- YZrO2N (P63cm): HSE06 calculated band gap 3.23 eV
- LiTiF4 (I4_1md): r2SCAN calculated band gap 0.89 eV
- Cd3As2 (P42/nmc): HSE06 calculated band gap 0.00 eV [experiment: Cd3As2 (I41/acd): optical gap 0.08 eV (5 K, infrared reflectivity)]
- Mg2Mn4Fe5Ge9 (Cmm2): r2SCAN calculated band gap 0.00 eV
- C3H7O3Br (P1): r2SCAN+D4 calculated band gap 3.51 eV
- Rb3FeS3 (P-62m): PBE calculated band gap 0.00 eV
- BaCaFe2O5 (P4/m): r2SCAN calculated band gap 0.42 eV
- silver cyanate (P2_1/m): HSE06 calculated band gap 4.43 eV
- cobalt dioxide (I4/m), non-spin-polarized: r2SCAN calculated band gap 0.00 eV
- PtSnTe (Pca2_1): r2SCAN calculated band gap 0.00 eV
- KFe2S2 (I4/mmm): r2SCAN calculated band gap 0.20 eV
- CuZr4Se8 (F-43m): PBE calculated band gap 0.00 eV
- CoTaTe (P4/nmm): r2SCAN+rVV10 calculated band gap 0.00 eV
- HSBr (P2_1): HSE06 calculated band gap 2.51 eV
- Mg2CdZn2S5 (I-4m2): r2SCANh calculated band gap 3.44 eV
- CsFeOSe (Ima2): HSE06 calculated band gap 2.75 eV
- YAu3 (P6_3/mmc): PBE calculated band gap 0.00 eV
- Sr2Hf2Ta2O11 (P2_1/c): HSE06 calculated band gap 5.15 eV
- Ba2CuAlS4 (I-4): DD-r2SCANH with spin-orbit coupling calculated band gap 3.08 eV
- magnesium oxide (F-43m): r2SCAN calculated band gap 4.34 eV [experiment: MgO (Fm-3m): band gap 7.8 eV (direct)]
- CsPtP (P21/c): HSE06 calculated band gap 0.00 eV
- CaSnF6 (Cmcm): HSE06 calculated band gap 8.04 eV
- NbOBrF2 (Cm): HSE06 calculated band gap 2.96 eV
- Li4ZrTiO6 (C2): DD-r2SCANH with spin-orbit coupling calculated band gap 6.13 eV